Task: estimate the rev-vdW-DF2 result for AuAlTe2 [I-42d] (remark: without LO-TO splitting).
Answer: highest-frequency Γ mode without LO–TO splitting 300 cm-1

Task: estimate the PET-MAD-S 1.6 (machine-learned potential) result for ScZr2N [Cmmm] (remark: without LO-TO splitting).
Answer: highest-frequency Γ mode without LO–TO splitting 570 cm-1

Q: What does PBEsol give for Sr2TiNbO6 [I4/m] (remark: without LO-TO splitting)?
A: The highest-frequency Γ mode without LO–TO splitting is 782 cm-1.

Q: What does SevenNet-l3i5 (machine-learned potential) give for Sc2HfGa [P4/mmm] (remark: without LO-TO splitting)?
A: The highest-frequency Γ mode without LO–TO splitting is 178 cm-1.

Q: What does PET-OMat-S (machine-learned potential) give for RbK3Na2As2 [P3m1] (-3% uniaxial strain along [11-20], other dimensions held) (remark: without LO-TO splitting)?
A: The highest-frequency Γ mode without LO–TO splitting is 171 cm-1.

Q: What does PBEsol give for CsMgZn3As3 [Pmm2] (remark: without LO-TO splitting)?
A: The highest-frequency Γ mode without LO–TO splitting is 307 cm-1.

Q: What does EAM (force field) give for CoPt2Ni [P2/m] ((001)-plane biaxial strain: +2.4%) (remark: without LO-TO splitting)?
A: The highest-frequency Γ mode without LO–TO splitting is 239 cm-1.

Q: What does PBEsol give for γ-TeO2 [P212121] ([010]–[001] shear strain: +4.5%) (remark: without LO-TO splitting)?
A: The highest-frequency Γ mode without LO–TO splitting is 778 cm-1.
In experiments on unstrained TeO2 (alpha-TeO2 tetragonal, P41212), the highest zone-centre phonon is 784 cm⁻¹ (single crystal, polarized Raman).

Q: What does PBEsol give for MgHfIrTl [F-43m] (on the lattice of MgHfIrAl) (remark: without LO-TO splitting)?
A: The highest-frequency Γ mode without LO–TO splitting is 317 cm-1.

Task: estimate the r2SCAN result for ZnS [P3m1] (-1% biaxial strain in the (10-10) plane) (remark: without LO-TO splitting).
Answer: highest-frequency Γ mode without LO–TO splitting 347 cm-1
Experiment gives unstrained ZnS (F-43m) a highest zone-centre phonon of 277 cm⁻¹ (Raman scattering at room temperature).

Task: estimate the vdW-DF result for RhPt [I41/amd] (remark: without LO-TO splitting).
Answer: highest-frequency Γ mode without LO–TO splitting 192 cm-1

Q: What does r2SCAN give for ordered Mg0.4Cd0.4Zn0.2Te [Imm2] (remark: without LO-TO splitting)?
A: The highest-frequency Γ mode without LO–TO splitting is 288 cm-1.

Task: estimate the PBEsol result for In3Al2P3Sb2 [R3m] (+1.5% shear strain between [11-20] and [0001]) (remark: without LO-TO splitting).
Answer: highest-frequency Γ mode without LO–TO splitting 421 cm-1

Task: estimate the HSE06 result for CaPdGa2Si [I4mm] (remark: without LO-TO splitting).
Answer: highest-frequency Γ mode without LO–TO splitting 341 cm-1

Q: What does r2SCAN give for BaSrCdAs2 [Cmc21] (at the lattice parameters of BaSrMgAs2) (remark: without LO-TO splitting)?
A: The highest-frequency Γ mode without LO–TO splitting is 175 cm-1.

Q: What does PBEsol give for InGa5BAs7 [R3m] (ε_[0001] = +1.5%, uniaxial) (remark: without LO-TO splitting)?
A: The highest-frequency Γ mode without LO–TO splitting is 606 cm-1.